DFT results

Sr2HfSnSe6 in #12, 1.5 GPa
functional: DFT-PBEsol
average volume per atom: 27 Å3/atom

Nb4CN3 in #221, keeping the Hf4CN3 lattice
functional: DFT-r2SCAN
electronic DOS in a window of about ±0.2 eV centered on the Fermi energy: 0.512 states/eV per atom
G_VRH: 126.2 GPa
VRH-averaged elastic modulus E: 319.8 GPa
single-crystal elastic constant C11: 444.0 GPa
single-crystal elastic constant C12: 121.0 GPa
single-crystal elastic constant C44: 107.0 GPa

Mg4SSeTe2 in Cm
functional: PET-MAD-S 1.6 (machine-learned potential)
lowest zone-center optical phonon frequency (negative if imaginary): 53.38 cm⁻¹

alpha-MgCl2, (0001) plane strained biaxially by +1%
functional: PET-OMat-S+D3(BJ) (machine-learned potential)
average volume per atom: 22 Å3/atom
experimental value: unstrained MgCl2 (R-3m): volume = 21.88 Å³/atom (diffraction)

Se in #152, (0001) plane strained biaxially by +1.5%
functional: PBE+D3(BJ)
remark: doubtful
ε(0): 23
experimental value: unstrained Se (trigonal, P3121): static permittivity = 8.5

LiSn2As2 in #166
functional: DFT (LDA)
electronic DOS in a window of about ±0.2 eV centered on the Fermi energy: 0.308 states/eV per atom

HfNbO4 in R-3m
functional: SevenNet-l3i5 (machine-learned potential)
lowest zone-center optical phonon frequency (negative if imaginary): 85.67 cm⁻¹

Zr2CS MAX phase in P63/mmc
functional: DFT (LDA)
electronic DOS in a window of about ±0.2 eV centered on the Fermi energy: 0.203 states/eV per atom

ordered LiBr0.5Cl0.5 in #166
functional: LAK
remark: doubtful: it includes the strain energy of another functional's geometry
total energy with respect to the P4/mmm-ordered phase: -4.765 meV atom⁻¹

ordered Hf0.25Ti0.75Se2 in #215
functional: PET-OMAD-S (machine-learned potential)
formation enthalpy: -0.8 eV per atom

ordered Mg0.5Zn0.5O in #166, (0001) plane strained biaxially by +1.6%
functional: DFT-PBEsol
strain perpendicular to the (0001) plane: -0.992 %

ordered SnS1.5Se0.5 in #156, (0001) plane strained biaxially by -0.75%
functional: PBE+D3(BJ)
calculated minimum direct energy gap: 0.913 eV

Ga2ScSbSe2Te4, isolated sheet
functional: DFT-PBE
electronic DOS in a window of about ±0.2 eV centered on the Fermi energy: 0.291 states/eV per atom

WMo3Se2Te6 in P3m1, -1.5% uniaxial strain along [0001]
functional: HSE06@PBE
calculated band-gap energy: 0.7 eV

WGe2 in #139, 4.5 GPa
functional: DFT-r2SCAN
electronic DOS in a window of about ±0.2 eV centered on the Fermi energy: 0.192 states/eV per atom
average vF: 4.795 10⁵ m/s

Ga4Te2SeS in P3m1, +1.2% biaxial strain in the (0001) plane
functional: DFT (LDA)
energy difference ΔE with respect to the unstrained lattice: 2.267 meV atom⁻¹
mean in-plane stress σ∥ (positive = tensile): 1.163 GPa

ordered In0.75Al0.25As in #8, -1.5% (001) biaxial strain, out-of-plane dimension fixed
functional: DFT-PBEsol
remark: doubtful: the gap is so narrow that the bands may be inverted
CBM effective mass: 0.02 m₀

TaNb3As2P2 in Cm
functional: revPBE
calculated band-gap energy: 0.0 eV

GaAs, uniaxial [001] strain of -2%
functional: WC
lowest zone-center optical phonon frequency (negative if imaginary): 267.4 cm⁻¹

ordered Sn0.5Ge0.5Se0.5Te0.5 in #160, uniaxial [0001] strain of +3%
functional: DFT (LDA)
energy difference ΔE with respect to the unstrained lattice: 2.852 meV atom⁻¹
stress along the uniaxial loading direction (positive for tension): 1.135 GPa

ZrSnS4 in #115
functional: DFT-PBEsol
remark: doubtful
electronic DOS in a window of about ±0.2 eV centered on the Fermi energy: 0.111 states/eV per atom

WReTe4 in P-6m2
functional: DFT (LDA)
remark: doubtful: it includes the strain energy of another functional's geometry
formation enthalpy: 0.1 eV per atom

TlGaSSe, isolated sheet
functional: DFT (LDA)
remark: doubtful
E_vac − E_VBM: 6.9 eV

LiAg3Al4O8 in #5
functional: DFT-PBEsol
harmonic average of the effective mass of holes over crystal directions: 4.169 m₀